{"compound": "La2Ni2Ga", "space_group": "Cmmm", "system": "neutral Ni-site vacancy, supercell size: 30 atoms", "method": "PBEsol", "D(E) averaged from about 0.4 eV below to about 0.4 eV above EF [states/eV per atom]": 0.806}
{"compound": "AgSn5", "space_group": "Fmmm", "system": "neutral Sn vacancy (10-fold site), 24-atom cell", "method": "PBEsol", "D(E) averaged from about 0.4 eV below to about 0.4 eV above EF [states/eV per atom]": 0.483}
{"compound": "AuCu2Sn3", "space_group": "R-3c", "system": "neutral Cu-site vacancy, supercell size: 24 atoms", "method": "PBEsol", "D(E) averaged from about 0.4 eV below to about 0.4 eV above EF [states/eV per atom]": 0.354}
{"compound": "Hf3C2Si", "space_group": "P63/mmc", "method": "r2SCAN+SOC", "D(E) averaged from about 0.4 eV below to about 0.4 eV above EF [states/eV per atom]": 0.255}
{"compound": "La2Pd4AgSb3", "space_group": "C222", "method": "r2SCAN+SOC", "D(E) averaged from about 0.4 eV below to about 0.4 eV above EF [states/eV per atom]": 0.394}
{"compound": "CaYPt2", "space_group": "Fm-3m", "system": "Au dopant on a Pt site, on 1 of 16 sublattice sites", "method": "r2SCAN+SOC", "D(E) averaged from about 0.4 eV below to about 0.4 eV above EF [states/eV per atom]": 0.435}
{"compound": "Zr2WGe2", "space_group": "P4/mbm", "system": "Hf dopant on a Zr site, on 1 of 12 sublattice sites", "method": "HSE06", "D(E) averaged from about 0.4 eV below to about 0.4 eV above EF [states/eV per atom]": 0.261}
{"compound": "FeNi3", "space_group": "Fmmm", "method": "HISS", "D(E) averaged from about 0.4 eV below to about 0.4 eV above EF [states/eV per atom]": 0.193, "spin polarisation in the vicinity of the Fermi level [%]": 7.37, "largest local spin magnetic moment μ_spin [Bohr magnetons]": 3.542, "measured": "FeNi3 (Pm-3m): ordered moment = 2.75 μB (for Fe, neutron diffraction)"}
{"compound": "Ba2AlTe4", "space_group": "P21/m", "system": "neutral Al vacancy, 28-atom cell", "method": "optB88-vdW", "remark": "doubtful", "D(E) averaged from about 0.4 eV below to about 0.4 eV above EF [states/eV per atom]": 0.724}
{"compound": "In2GeGa2Te5", "space_group": "Cm", "method": "LDA", "D(E) averaged from about 0.4 eV below to about 0.4 eV above EF [states/eV per atom]": 0.363}
{"compound": "MnFeGe", "space_group": "P-62m", "system": "neutral Mn-site vacancy, supercell size: 27 atoms", "method": "HSE06", "D(E) averaged from about 0.4 eV below to about 0.4 eV above EF [states/eV per atom]": 0.251, "spin polarisation in the vicinity of the Fermi level [%]": -28.52, "total magnetization of the cell [Bohr magnetons]": 46.14, "largest local spin magnetic moment μ_spin [Bohr magnetons]": 3.639}
{"compound": "Ti3GeN", "space_group": "Cmcm", "method": "PBEsol", "D(E) averaged from about 0.4 eV below to about 0.4 eV above EF [states/eV per atom]": 0.544}
{"compound": "BaPdBiSb", "space_group": "P21/m", "system": "neutral Pd vacancy, 32-atom cell", "method": "HISS", "D(E) averaged from about 0.4 eV below to about 0.4 eV above EF [states/eV per atom]": 0.329}
{"compound": "Hf4TaSe10", "space_group": "P-3m1", "system": "Cl dopant on a Se site (site 1 of 5), on 1 of 40 sublattice sites", "method": "r2SCAN+D3(BJ)", "D(E) averaged from about 0.4 eV below to about 0.4 eV above EF [states/eV per atom]": 0.250}
{"compound": "body-centered cubic Au", "system": "substitutional Ca, on 1 of 32 sublattice sites", "method": "PBEsol", "D(E) averaged from about 0.4 eV below to about 0.4 eV above EF [states/eV per atom]": 0.284}
{"compound": "WMo2Pt", "space_group": "Amm2", "system": "Nb dopant on a Mo site (site 2 of 3), on 1 of 16 sublattice sites", "method": "N12", "D(E) averaged from about 0.4 eV below to about 0.4 eV above EF [states/eV per atom]": 0.866}